According to SevenNet-0 (machine-learned potential), NbTiGeSi3 (space group C2, No. 5) (uniaxial [100] strain of +0.5%) has a V/N of 15 Å³/atom.

According to DFT (PBEsol), VLi8O6 (space group R-3, No. 148) has a formation energy from the elements of -2.1 eV atom⁻¹.

At the MACE-MPA-0 (machine-learned potential) level, GaInAl2Se6 (space group R3, No. 146) shows a C44 of 16.55 GPa, a Poisson's ratio νH in the Hill approximation of 0.346, a polycrystalline longitudinal elastic wave velocity vl of 4.184 km/s, a speed of sound (shear waves, polycrystal) of 2.030 km/s and a Debye temperature from elastic constants of 240.7 K.

At the DFT-LDA level, FeNaN (space group P63mc, No. 186) shows a calculated minimum direct energy gap of 0.620 eV.

At the DFT (PBE) level, TaGe (space group F-43m, No. 216) shows a density of states within about 0.2 eV of the Fermi energy of 0.846 states/eV per atom and an average Fermi velocity of 3.673 10⁵ m/s.

At the DFT (PBE) level, Ta3Zr2HfN6 (space group Pmm2, No. 25) shows a density of states within about 0.4 eV of the Fermi energy of 0.360 states/eV per atom.

According to DFT (PBEsol), Mg2SO (space group P4/mmm, No. 123) (biaxially strained by -0.5% in the (001) plane) has an εzz (z normal to the (001) plane) of 0.261 %.

According to DFT (PBEsol), PtHgIn (space group R3m) has a calculated electronic band gap of 0.0 eV.

At the DFT (r2SCAN) level, Al2AsSb (space group P-4m2) shows a harmonic mean of the directional hole effective masses of 0.222 m_0.

At the r2SCAN+D3(BJ)-ATM level, TiPt3SSe7 (space group P3m1) shows a magnetic moment per atom of 0.0 μ_B/atom.

Experimentally, unstrained SnZr3 (Pm-3n) has a volume of 22.31 Å³/atom (diffraction). At the DFT (r2SCAN) level, SnZr3 (space group Fm-3m, No. 225) (uniaxial [111] strain of +1.5%) shows a V/N of 22 Å³/atom.

In experiments on SnTe (Fm-3m), the formation enthalpy is -60.67 kJ/mol. According to PET-MAD-S 1.6 (machine-learned potential), rocksalt tin telluride has a formation energy from the elements of -0.3 eV atom⁻¹.